First-principles data

Crystal	Symmetry	System	experiment	Functional	Remark	Result
Au7Cu	Fmmm, no. 69	-	-	r2SCAN meta-GGA	-	density of states within about 0.2 eV of the Fermi energy 0.266 states/eV per atom; arithmetic mean of the Voigt and Reuss shear moduli 18.27 GPa; VRH-averaged elastic modulus E 52.72 GPa; Poisson's ratio (Hill) 0.443; longitudinal wave velocity of the polycrystalline aggregate 3.169 km s⁻¹; polycrystalline shear wave velocity 1.015 km s⁻¹
Li2NbVTe4	P-6m2	-	-	r²SCAN-L	-	ΔE_f -0.65 eV/atom
CrFe5Si2	I4/mmm, no. 139	constrained to the CrFe5Al2 lattice	-	DFT (PBEsol)	doubtful	total magnetic moment per atom 0.43 Bohr magnetons per atom
LiSbF6	Fm-3m	-	-	DFT-LDA	-	cell volume per atom 14.0 Å3/atom
Mg2LuSbO6	R3, no. 146	-	-	r2SCAN meta-GGA	-	m_h* (harmonic average over directions) 2.831 m_0; arithmetic mean of the Voigt and Reuss shear moduli 91.95 GPa; VRH-averaged elastic modulus E 232.2 GPa; elastic constant C11 295.4 GPa; elastic constant C12 116.3 GPa
CdHgZnS3	P3m1, no. 156	-	-	WC	-	calculated minimum direct energy gap 0.443 eV
LuIrFeB2	I-4m2, no. 119	-	-	HSE06 hybrid DFT	-	calculated energy band gap 0.00 eV
tetrachloromethane (CCl4)	I-42m, no. 121	-	-	GW (G0W0@HSE06)	-	energy at which optical absorption first reaches 10 per micrometre 10.03 eV; reflectance (589 nm) 5.092 %; real refractive index (589 nm) 1.583; extinction coefficient k at 589 nm 0.000; real refractive index (193 nm) 1.688; extinction coefficient k at 193 nm 0.000
Ge3Pb5	Fmm2, no. 42	-	-	DFT (PBEsol)	-	ΔE_f 0.30 eV/atom
RbTlLi2Cd2Te4	C222, no. 21	-	-	DFT (PBEsol)	-	lowest zone-center optical phonon frequency (negative if imaginary) 12.24 cm^-1; average high-frequency dielectric constant 8.361; polarization-averaged long-wavelength refractive index 2.892
CaAu4Bi4	I4/m	-	-	PBEsol+D3(BJ)	-	density of states within about 0.2 eV of the Fermi energy 0.384 states/eV per atom
SrIr2Si2	I4/mmm, no. 139	-	-	TASK	-	density of states within about 0.2 eV of the Fermi energy 0.221 states/eV per atom
KInS2	Pna21, no. 33	-	KInS2 (C2/c): volume 27.91 Å³/atom (diffraction)	PET-OMAD-S+D3(BJ) (machine-learned potential)	-	cell volume per atom 25.8 Å3/atom
Cd3Hg2Se3Te2	R3m, no. 160	under an applied pressure of 4 GPa	-	r2SCAN meta-GGA	-	cell volume per atom 23.9 Å3/atom
TiCu3	Pm-3m	-	-	HSE03	doubtful	lowest zone-center optical phonon frequency (negative if imaginary) 113.2 cm^-1
MgAgCl3	R-3	-	-	r²SCAN+D4	doubtful: it includes the strain energy of another functional's geometry	ΔE_f -1.57 eV/atom
SiGe7	P-4m2, no. 115	uniaxially strained by +3% along [001]	-	MGGAC	-	calculated minimum direct energy gap 1.408 eV
Sr4AgCu3	Pmm2	-	-	r2SCAN meta-GGA	-	ΔE_f -0.10 eV/atom
U3ReO12	Im-3m, no. 229	(110) biaxial strain, ε = +2.25%	-	DFT (PBEsol)	doubtful	maximum first-shell Re–neighbour separation r_max 1.941 Å
ScIn2AlGaN5	Cm, no. 8	-	-	DFT (PBEsol)	-	ΔE_f -0.70 eV/atom
AgSbF4	Pmn21, no. 31	-	-	DFT (PBEsol)	-	ΔE_f -1.82 eV/atom
Ta4FeP	P4/mcc, no. 124	(001) biaxial strain, ε = -2.4%	-	vdW-DF-cx	-	calculated energy band gap 0.00 eV
InSiS3	P-31m, no. 162	uniaxially strained by +2% along [1-100]	-	r²SCAN+D3(BJ)	-	energy difference ΔE with respect to the unstrained lattice 2.951 meV per atom; uniaxial normal stress (compression negative) 2.170 GPa
In2Al5As4P3	R3m, no. 160	under an applied pressure of 0.5 GPa	-	HSE06 hybrid DFT	-	length of lattice vector a 4.024 Å; c-axis lattice parameter 69.23 Å; mass density 3.885 g/cm³; average nearest-neighbour interatomic distance 2.446 Å; minimum distance from Al to its nearest neighbors 2.368 Å; maximum first-shell Al–neighbour separation r_max 2.462 Å
magnesium carbodiimide (MgCN2)	R-3m, no. 166	-	-	evGW0@r²SCAN	-	calculated energy band gap 6.69 eV
PuFe3B2	P6/mmm, no. 191	-	-	DFT (PBEsol)	doubtful	density of states within about 0.2 eV of the Fermi energy 1.435 states/eV per atom; spin polarization around the Fermi energy 69.73 %; arithmetic mean of the Voigt and Reuss shear moduli 125.8 GPa; VRH-averaged elastic modulus E 318.9 GPa; elastic constant C11 379.3 GPa; elastic constant C12 137.9 GPa
GdInSe2	R-3m	-	-	MACE-MPA-0 (machine-learned potential)	-	bulk modulus 31 GPa
Ge3SSe3Te2	P3m1	-	-	rev-vdW-DF2	-	cell volume per atom 23.8 Å3/atom
Ba2SrWS6	C2/m	-	-	DFT (PBEsol)	-	electron effective mass m* 0.35 m_0
IrPtAg2Al4	P4mm	+3% uniaxial strain along [100]	-	MS-PBEl	-	cell volume per atom 15.1 Å3/atom
C26H18Se2	P-1, no. 2	under an applied pressure of 1 GPa	-	TASK	-	calculated energy band gap 2.22 eV
In2CS	I-42d	-	-	PBEsol+D3	-	lowest zone-center optical phonon frequency (negative if imaginary) 66.76 cm^-1